Simulation summary

## CuIn2Al3O8 (Cm), +1.6% biaxial strain in the (001) plane
LDA results
net magnetic moment: 0.01 μB/atom

## stishovite (silica) (P42/mnm, no. 136), under 5 GPa
PBE results
volume: 7.9 Å³/atom
expt.: SiO2 (P42/mnm) at ambient pressure: volume = 7.76 Å³/atom (diffraction)

## gallium(II) sulfide, isolated sheet
PBEsol results
ionization energy: 6.25 eV

## SnGeSeTe (Pmn21, no. 31)
HSE06@PBE results
theoretical band gap: 0.53 eV

## scandium nitride (P-6m2, no. 187)
PBEsol results
energy relative to the rocksalt structure: 526.3 meV/atom

## hafnium monosilicide (Cmmm, no. 65), fixed TiSi cell
PBEsol results
density of states within about 0.2 eV of the Fermi level: 0.328 states/eV per atom

## YTaBr7Cl (P1, no. 1), -2.4% isotropic strain within the (100) plane
PBE+D3(BJ) results
volume: 31.7 Å³/atom

## ordered Ge0.1875Si0.8125 (Pm, no. 6), +1.5% isotropic strain within the (001) plane
PBE results
lattice constant a: 6.865 Å
lattice constant b: 3.967 Å
lattice constant c: 12.89 Å
density: 2.802 g/cm³
mean distance to the nearest neighbour: 2.388 Å
shortest distance from Ge to its first shell of neighbours: 2.426 Å

## SnFe2F6 (P42/mnm, no. 136)
PBE+U results
formation energy: -2.55 eV/atom

## W9Zr (P-6m2)
r2SCAN results
density of states within about 0.2 eV of the Fermi level: 0.916 states/eV per atom

## Mo2ZrSe6, isolated sheet
r2SCAN results
remark: doubtful: it includes the strain energy of another functional's geometry
formation energy: -0.86 eV/atom

## LuBiAl2O6 (P4/mmm, no. 123)
HSE06@PBE results
theoretical smallest direct gap: 4.499 eV

## HfTa4W2C7 (R3m, no. 160)
PET-OMat-S (machine-learned potential) results
bulk modulus: 311 GPa

## Mg2ZnO3 (P-3m1, no. 164), -0.75% isotropic strain within the (0001) plane
PBEsol results
strain normal to the (0001) plane: 0.402 %

## cubic BaSnO3 (Pm-3m), +1.2% biaxial strain in the (110) plane
PBE results
volume: 14.8 Å³/atom
expt.: unstrained BaSnO3 (Pm-3m): volume = 13.87 Å³/atom (diffraction)

## IrPt4Al7 (P2/m, no. 10), under 8 GPa
PBE results
density of states within about 0.4 eV of the Fermi level: 0.314 states/eV per atom

## WMo3N4 (C2/m)
PET-OMAD-S (machine-learned potential) results
formation energy: -0.57 eV/atom

## ZnGa2S2Se2 (C2, no. 5)
HSE06@PBE results
theoretical smallest direct gap: 2.771 eV

## ZnHgSSe (P3m1, no. 156), under 1 GPa
r2SCAN results
mean electron effective mass: 0.08 m_e

## VSSe, isolated sheet, biaxial strain ε_∥ = +0.5%
PBE results
mean distance to the nearest neighbour: 2.420 Å
height between the outermost atoms: 3.085 Å
shortest distance from V to its first shell of neighbours: 2.371 Å
longest distance from V to its first shell of neighbours: 2.517 Å

## HfZrTi2N4 (Cmmm, no. 65), +1.5% isotropic strain within the (001) plane
PBE results
volume: 11.1 Å³/atom

## WC-type niobium nitride (P-6m2, no. 187)
PBE results
lattice constant a: 2.960 Å
lattice constant c: 2.881 Å
density: 8.123 g/cm³
mean distance to the nearest neighbour: 2.235 Å
expt.: a = 2.95 Å (WC type, Nb-rich limit of homogeneity range); NbN (fcc, Fm-3m): density = 8.4 g/cm³ (298 K)

## molybdenum diselenide, isolated sheet
HSEsol results
ionization energy: 5.81 eV

## MnFeNi2 (Pmm2)
MACE-MPA-0 (machine-learned potential) results
lowest optical phonon at the zone centre (negative if imaginary): 104.9 cm⁻¹